GGA-PBEsol run on hexagonal beryllium (#194), [0001] axis strained by +2.4%, remaining dimensions unchanged finished: density of states within about 0.2 eV of the Fermi energy = 0.057 states/eV per atom, direction-averaged Drude plasma frequency = 5.289 eV, basal-plane Drude plasma energy ħω_p = 5.680 eV, Drude plasma frequency for light polarized along c = 4.404 eV, direction-averaged ρλ = 22.05 10⁻¹⁶ Ω m², in-plane ρ_0 × λ (⊥ c) = 19.59 10⁻¹⁶ Ω m²
GGA-PBE run on cubic tantalum carbide finished: density of states within about 0.2 eV of the Fermi energy = 0.321 states/eV per atom, mean Fermi speed = 9.445 10⁵ m/s, direction-averaged Drude plasma frequency = 8.142 eV, direction-averaged ρλ = 7.074 10⁻¹⁶ Ω m²; vs observed: plasma energy = 7.9 eV (fit to optical phase data)
WC run on D022 niobium trialuminide, uniaxial [110] strain of +2% finished: density of states within about 0.2 eV of the Fermi energy = 0.134 states/eV per atom
DFT-LDA run on V (Im-3m), at 4 GPa finished: density of states within about 0.2 eV of the Fermi energy = 1.643 states/eV per atom, mean Fermi speed = 4.304 10⁵ m/s, direction-averaged Drude plasma frequency = 8.933 eV, direction-averaged ρλ = 3.186 10⁻¹⁶ Ω m²; vs observed: V (Im-3m) at ambient pressure: plasma energy = 4.9 eV (295 K, Drude fit)